Computed values

VASP (PBEsol) gives GaP doped with magnesium to a concentration of 1×10¹⁴ cm⁻³ at a strain of +0.6% (remark: the next with an even envelope) a spacing to the next energy level of 31.2 meV.
DFT-r2SCAN gives Li2Ac3Rh7(0001) surface [No. 194] an E_vac − E_F of 2.33 eV.
r2SCAN+rVV10 gives the (111) surface of Cs2AgInCl6 double perovskite [Fm-3m] an E_surf of 0.33 J/m^2.
r2SCAN+rVV10 gives ZrVP(1 0 1) surface [No. 62] an E_surf of 2.47 J/m^2.
DFT-r2SCAN gives Y3O4Br [No. 63] an atomic volume of 17.3 Å3/atom.
DFT-r2SCAN gives jadeite-type NaAlGe2O6 [No. 15] a net magnetization of 0.00 Bohr magnetons per atom.
DFT-PBEsol gives CaP3O8F [No. 4] an energy of the relaxed 5d state of Ce³⁺ of 4.18 eV.
DFT-r2SCAN gives AlHO [No. 139] an atomic volume of 9.3 Å3/atom.
r2SCAN+rVV10, against HSE06's band edges gives the point defect H(i) in NaYPo2 [No. 166] a donor depth below E_c of 1.17 eV, an interstitial hydrogen acceptor energy E_A − E_V of 0.38 eV and a deepest defect level measured from the nearest band edge of 0.38 eV.
PET-MAD predicts that CaRu3Rh3P4(20-21) surface [No. 187] has an E_TS for N2 dissociation (relaxed and evaluated with an ML potential) of 1.25 eV, a MLIP molecular adsorption energy of N2 (MLIP-relaxed structures) of -1.26 eV and a MLIP energy of adjacent coadsorbed N2 fragments (MLIP-relaxed structures) of -0.02 eV.
rev-vdW-DF2 gives BaTeI(2 0 1) surface [No. 12] an E_surf of 0.30 J/m^2.
VASP (PBE, half hole) gives F–Si(O)(O)–O–Si(O)–CH3 dimers at +1% strain a ΔBE(O 1s) of -0.14 eV and a Si 2p CLS (right atom) of 1.62 eV.
r2SCAN+rVV10 predicts that BaPbSnF6 [No. 129] has a net magnetization of 0.00 Bohr magnetons per atom.
DFT-r2SCAN predicts that cubic niobium-tin has a heat of formation of -0.23 eV/atom. When NbSn0.3333 (alloy, Pm-3n) is measured, the formation enthalpy is -21.59 kJ/mol (298 K, Knudsen effusion mass spectrometry at high temperature).
DFT-r2SCAN predicts that Ca2NdMg4Ge4(1 1 0) surface [No. 71] has an E_vac − E_F of 2.23 eV.
DFT-r2SCAN predicts that CeThAsTe2 [No. 63] has a ρ_calc of 7.13 g/cc and a cohesive energy of 5.01 eV/atom.